Computed values

Measurements on PbWO4 (I41/a) find a bulk modulus of 64 GPa (single crystal, high-pressure single-crystal X-ray diffraction). optB88-vdW gives scheelite-type lead tungstate a B0 of 73 GPa. PBE predicts that V6O13 (hexavanadium tridecaoxide) (C2/m) has a B0 of 161 GPa. Experiment gives RbTi2(PO4)3 (R-3c) a bulk modulus of 104 GPa (R-3c, single crystal, high-pressure single-crystal XRD). r²SCAN+D4 predicts that RbTi2(PO4)3 (R-3c) has a B0 of 128 GPa. As measured, MnCO3 (R-3c) has a bulk modulus of 107 GPa (calcite structure, powder, 300 K, high-pressure energy-dispersive XRD). HSEsol predicts that rhodochrosite (manganese carbonate) has a B0 of 116 GPa. Measurements on LiN3 (C2/m) find a bulk modulus of 19.1 GPa (equation of state). HSE06, Reuss's bound, as under hydrostatic pressure gives LiN3 (lithium azide) (C2/m) a B0 of 29 GPa. When ZnSb (Pbca) is measured, the bulk modulus is 54.8 GPa (roughly, at 300 K, from ultrasonic elastic constants). PBE+D3 predicts that orthorhombic zinc monoantimonide has a B0 of 56 GPa. As measured, ScF3 (Pm-3m) has a bulk modulus of 60 GPa (powder, high-pressure diffraction in silicone oil). BEEF-vdW predicts that ScF3 (Pm-3m) has a B0 of 85 GPa. As measured, Cr (Im-3m) has a bulk modulus of 160.2 GPa. r²SCAN, Reuss's bound at 300 K gives Cr (chromium) (Im-3m) a B0 of 99 GPa. rev-vdW-DF2 gives NdScO3 (neodymium scandate) (Pnma) a B0 of 168 GPa. Experimentally, FeSe2 (Pnnm) has a bulk modulus of 114.1 GPa (marcasite type (ferroselite), single crystal, 298 K, third-order Birch-Murnaghan fit, pressure derivative fixed at 4.6, X-ray diffraction under pressure). LAK predicts that ferroselite (iron diselenide) has a B0 of 58 GPa. Experimentally, KZnF3 (Pm-3m) has a bulk modulus of 79.97 GPa (perovskite, 295 K, adiabatic, ultrasonic pulse). r²SCAN+D4 gives perovskite potassium zinc fluoride (Pm-3m) a B0 of 86 GPa. Experimentally, KNbO3 (Amm2) has a bulk modulus of 142 GPa (high-pressure X-ray diffraction). HSE06+D3 gives KNbO3 (Pm-3m) a B0 of 212 GPa.